First-principles data

According to DFT (r2SCAN), AuHf (#221) has an average volume per atom of 19.2 Å³ per atom.
According to PET-OMAD-S+D3(BJ) (machine-learned potential), zinc metaphosphate (#9) ((001) in-plane biaxial strain of -1%) has an average volume per atom of 12.7 Å³ per atom. When unstrained ZnP2O6 (Cc) is measured, the volume is 13.17 Å³/atom (293 K, diffraction).
At the PBE+U level, FeK2O6Se2 (#166) shows an average volume per atom of 15.9 Å³ per atom.
According to DFT (LDA), layered perovskite potassium tetrafluoronickelate has an average volume per atom of 13.8 Å³ per atom. In experiments on it, the volume is 15.06 Å³/atom (diffraction).
According to SevenNet-0 (machine-learned potential), AlLiO6Ti2 (#25) has an average volume per atom of 13.4 Å³ per atom.
At the SevenNet-l3i5 (machine-learned potential) level, OSeSn (#198) shows an average volume per atom of 17.5 Å³ per atom.
According to RPBE, LaO6RuSr2 (#148) (remark: not the ground state) has an average volume per atom of 15.5 Å³ per atom.
According to DFT-PBEsol, open-framework silicon (Si24) ((100) in-plane biaxial strain of +3%) has an average volume per atom of 22.6 Å³ per atom. Experimentally, unstrained Si (Fd-3m) has a volume of 20.02 Å³/atom (diffraction).